{"formula": "RbZn2BO3Cl2", "sg": "R32", "case": "at 1.5 GPa", "xc": "HSE06 hybrid DFT", "calculated E_gap [eV]": 5.72, "experiment": "RbZn2BO3Cl2 (R32) at ambient pressure: optical gap = 6.26 eV (UV absorption)"}
{"formula": "Mg2Zn4TeSSe4", "sg": "C2/m", "xc": "PET-MAD-S 1.6 (machine-learned potential)", "Voigt–Reuss–Hill shear modulus [GPa]": 37.20, "Young's modulus (Voigt–Reuss–Hill average) [GPa]": 94.54, "VRH Poisson's ratio": 0.271, "longitudinal sound velocity v_l (polycrystalline) [km s⁻¹]": 4.651, "transverse wave speed c_T in a polycrystalline solid [km s⁻¹]": 2.607, "Debye temperature from elastic constants [K]": 319.0}
{"formula": "Zr3AlC", "sg": "No. 221", "xc": "HSEsol", "calculated E_gap [eV]": 0.00}
{"formula": "CdHg5Te6", "sg": "No. 156", "case": "+1.6% uniaxial strain along [0001], other dimensions held", "xc": "r2SCAN meta-GGA", "lowest ω_opt(Γ) (< 0 if imaginary) [1/cm]": 14.96}
{"formula": "In5Al2P4As3", "sg": "No. 160", "case": "+1.6% biaxial strain in the (0001) plane", "xc": "r2SCAN meta-GGA", "calculated smallest valence-to-conduction band gap at the same k-point [eV]": 0.913}
{"formula": "Ga3Al2Sb5", "sg": "No. 44", "xc": "PET-OMat-S (machine-learned potential)", "orientation-averaged phonon thermal conductivity at 300 K [W/(m K)]": 24.81, "average κ_L at 300 K (isotopically pure) [W/(m K)]": 25.19}
{"formula": "Ni5Cd", "sg": "No. 123", "xc": "DFT (PBEsol)", "lowest ω_opt(Γ) (< 0 if imaginary) [1/cm]": 94.10}
{"formula": "P4Se4Br3Cl", "sg": "No. 8", "xc": "r2SCAN+rVV10", "remark": "doubtful: it includes the strain energy of another functional's geometry", "heat of formation [eV atom⁻¹]": -0.22}
{"formula": "In3GaPAs3", "sg": "No. 160", "xc": "r2SCAN meta-GGA", "remark": "without LO-TO splitting", "maximum zone-center phonon frequency (no LO-TO splitting) [1/cm]": 322}
{"formula": "CuBO2", "sg": "I-42d", "xc": "DFT (PBEsol)", "heat of formation [eV atom⁻¹]": -1.51}
{"formula": "YGaAs2", "sg": "No. 115", "xc": "AM05", "heat of formation [eV atom⁻¹]": -0.51}
{"formula": "NaHf2N3", "sg": "No. 164", "xc": "vdW-DF3-opt2", "calculated smallest valence-to-conduction band gap at the same k-point [eV]": 2.624}
{"formula": "HfZr4VN6", "sg": "No. 156", "xc": "PET-OMat-S (machine-learned potential)", "remark": "not the ground state", "elastic stiffness constant C44 [GPa]": 161.2, "VRH Poisson's ratio": 0.271, "longitudinal sound velocity v_l (polycrystalline) [km s⁻¹]": 7.101, "transverse wave speed c_T in a polycrystalline solid [km s⁻¹]": 3.983, "Debye temperature from elastic constants [K]": 584.1}
{"formula": "HfIn3N4", "sg": "No. 221", "case": "+1.6% biaxial strain in the (110) plane", "xc": "r2SCAN meta-GGA", "average volume per atom [Å³ per atom]": 13.0}
{"formula": "BaSnO3", "sg": "No. 63", "xc": "HSE06 hybrid DFT", "average volume per atom [Å³ per atom]": 14.6, "experiment": "BaSnO3 (Pm-3m): volume = 13.87 Å³/atom (diffraction)"}
{"formula": "Ca2Mg3Pd2", "sg": "No. 12", "case": "+2% biaxial strain in the (001) plane, other dimensions held", "xc": "DFT (PBEsol)", "remark": "without LO-TO splitting", "maximum zone-center phonon frequency (no LO-TO splitting) [1/cm]": 266}